Simulation summary

Task: estimate the HSEsol result for ordered MgS0.6Se0.4 [R3m, #160].
Answer: computed smallest direct gap 3.629 eV

Task: estimate the HSEsol result for cupric fluoride [Pbca, #61] (+1% uniaxial strain parallel to [100]).
Answer: computed smallest direct gap 4.807 eV and largest spin moment on one atom 0.807 μB
In experiments on CuF2 (P21/c), the ordered moment is 0.75 μB (for Cu, at 1.9 K, by neutron diffraction, on a powder).